## thionyl chloride (P2₁/m)
r2SCAN+D3(BJ) results
remark: without LO-TO splitting
highest Γ-point phonon frequency: 1246 cm⁻¹

## W₂RuPt (I4/mmm)
PBEsol results
remark: without LO-TO splitting
highest Γ-point phonon frequency: 233 cm⁻¹

## ZrHfZn (I4mm), in the unit cell of ZrTiZn
r2SCAN results
remark: without LO-TO splitting
highest Γ-point phonon frequency: 216 cm⁻¹

## strontium titanate (R3c)
PBEsol results
remark: without LO-TO splitting
highest Γ-point phonon frequency: 823 cm⁻¹
observed: SrTiO3 (cubic perovskite, Pm-3m): highest zone-centre phonon 546 cm⁻¹ (earlier experimental reports)

## CdHg5S4Te2 (P3m1), +3% uniaxial strain along [11-20]
Stillinger-Weber (force field) results
remark: without LO-TO splitting
highest Γ-point phonon frequency: 354 cm⁻¹

## Sc₄InAl (P-6m2), [0001]–[1-100] shear strain: +1.5%
PET-MAD-S 1.6 (machine-learned potential) results
remark: without LO-TO splitting
highest Γ-point phonon frequency: 282 cm⁻¹

## TaRhRu (P63/mmc)
r2SCAN results
remark: without LO-TO splitting
highest Γ-point phonon frequency: 248 cm⁻¹

## Ge₃CO₈ (P1), in the unit cell of Si₃CO₈
HISS results
remark: without LO-TO splitting
highest Γ-point phonon frequency: 1226 cm⁻¹

## FrAu₂CuSe₂ (C2/m), in the unit cell of FrAu₂CuS₂
r2SCAN results
remark: without LO-TO splitting
highest Γ-point phonon frequency: 309 cm⁻¹

## Ba₂PtSe (P4/mmm)
r2SCAN results
remark: without LO-TO splitting
highest Γ-point phonon frequency: 131 cm⁻¹

## Cu₂IrHg (P4/mmm)
PBEsol results
remark: without LO-TO splitting
highest Γ-point phonon frequency: 214 cm⁻¹

## Zr₄Ru (I4/m)
PET-MAD-S 1.6 (machine-learned potential) results
remark: without LO-TO splitting
highest Γ-point phonon frequency: 192 cm⁻¹

## ZrCl₃Br (Pmn2₁), in the unit cell of SnCl₃Br
MACE-MPA-0+D3(BJ) (machine-learned potential) results
remark: without LO-TO splitting
highest Γ-point phonon frequency: 407 cm⁻¹

## Mo₂SiGe (Pmmm)
PET-OMAD-S (machine-learned potential) results
remark: without LO-TO splitting
highest Γ-point phonon frequency: 355 cm⁻¹

## CmNi₂ (Fd-3m)
PBEsol results
remark: without LO-TO splitting
highest Γ-point phonon frequency: 280 cm⁻¹

## NaSr₂LaSe₄ (P2/m), under biaxial strain of -1% in the (001) plane
PBEsol results
remark: without LO-TO splitting
highest Γ-point phonon frequency: 181 cm⁻¹